Computed values

AgBiPI (R3m)
functional: r²SCAN+D4
remark: without LO-TO splitting
highest-frequency Γ mode without LO–TO splitting: 260 1/cm

Ba2HgFeS4 (P4/mmm), +1% biaxial strain in the (110) plane, other dimensions held
functional: HSEsol
calculated energy band gap: 0.00 eV

PtCo7Ge7Si (Cm), (010) plane strained biaxially by -2%
functional: r²SCAN+rVV10
volume per atom: 12.9 A^3/atom

Sr3AuVO6 (R-3c)
functional: PBE+U
a-axis lattice constant: 9.584 Å
cell length c: 12.02 Å

HgZnS2 (R3m), (0001) plane strained biaxially by +2%
functional: LDA
remark: without LO-TO splitting
highest-frequency Γ mode without LO–TO splitting: 334 1/cm

AgAlSSe (Cc)
functional: LDA
ΔH_f: -0.71 eV atom⁻¹

HfZrCu2Si4 (P4mm), (001)-plane biaxial strain: +2%, cell clamped out of plane
functional: PBEsol
average DOS within approximately ±0.2 eV of the Fermi level: 0.406 states/eV per atom

Sb2SiWO8 (Pm)
functional: rev-vdW-DF2
ΔH_f: -1.96 eV atom⁻¹

K2AgSbF6 (Fm-3m)
functional: r2SCAN
density: 3.766 g/cm³
mean nearest-neighbour distance: 2.392 Å
a-axis lattice constant: 9.061 Å
F-site bond length averaged over the 2 nearest neighbours: 2.265 Å

Ga3AlSbAs3 (Pm)
functional: SevenNet-0 (machine-learned potential)
volume per atom: 25.1 A^3/atom

VPtTe4 (P2/m)
functional: PBE+D3(BJ)
a-axis lattice constant: 5.636 Å
lattice parameter b: 3.839 Å
cell length c: 6.849 Å
density: 8.477 g/cm³
mean nearest-neighbour distance: 2.694 Å
conventional unit-cell parameter β: 90.72 deg

MgZn2O3 (P-3m1)
functional: LDA
calculated direct gap E_g,dir: 1.900 eV
expt.: MgZn2O3 (alloy, P63mc): band gap 3.99 eV (film, optical transmission)